We ran r²SCAN+SOC on TaTiCo (Ima2) and found that its mean atomic volume is 14.8 Å³ per atom.
We ran DFT (PBEsol) on LaO₂ (I4/mmm) and found that its mean atomic volume is 13.2 Å³ per atom.
We ran mBEEF on ScRh₂PtB (P4/mmm) and found that its mean atomic volume is 13.8 Å³ per atom.
We ran DFT (r2SCAN) on ScCu₂Si₂ (I4/mmm) and found that its mean atomic volume is 14.5 Å³ per atom.
We ran DFT (r2SCAN) on Ni₅Al₃ (Cmmm) (+3% biaxial strain in the (010) plane) and found that its mean atomic volume is 11.6 Å³ per atom.
Measurements on Ba3MgTa2O9 (P-3m1) find a volume of 13.65 Å³/atom (diffraction). We ran DFT (PBEsol) on 1:2 ordered perovskite Ba₃MgTa₂O₉ and found that its mean atomic volume is 13.5 Å³ per atom.
Experimentally, unstrained MnAlGe (P4/nmm) has a volume of 15.15 Å³/atom (diffraction). When C38-type MnAlGe (-1% uniaxial strain along [001]) is calculated with DFT (PBEsol), the mean atomic volume is 14.3 Å³ per atom.
We ran DFT (PBEsol) on Ca4PbTeSe4 (I4/m) and found that its mean atomic volume is 27.2 Å³ per atom.
We ran hybrid DFT (HSE06) on Sc3N2 (P-3m1) (+1% biaxial strain in the (0001) plane) and found that its mean atomic volume is 14.3 Å³ per atom.
When unstrained ScS (Fm-3m) is measured, the volume is 17.23 Å³/atom (diffraction). When rock-salt ScS (Fm3̄m) (-0.75% uniaxial strain along [001]) is calculated with PET-MAD-S 1.6 (machine-learned potential), the mean atomic volume is 17.6 Å³ per atom.
We ran DFT (r2SCAN) on Hf₂NiGa (P4/mmm) and found that its mean atomic volume is 16.8 Å³ per atom.
When Sc₂NbSi₂ (P4/mbm) is calculated with SevenNet-l3i5 (machine-learned potential), the mean atomic volume is 18.3 Å³ per atom.
We ran DFT (r2SCAN) on In₂GaAlAs₄ (P4̄m2) and found that its mean atomic volume is 25.5 Å³ per atom.
When Zr₂VB₄ (Immm) (+1.2% biaxial strain in the (001) plane) is calculated with PET-OMAD-S (machine-learned potential), the mean atomic volume is 11.0 Å³ per atom.
When TaAsO (P2₁/c) is calculated with hybrid DFT (HSE06), the mean atomic volume is 15.3 Å³ per atom.
When GeSSe (P3̄m1) is calculated with r²SCAN+rVV10, the mean atomic volume is 21.4 Å³ per atom.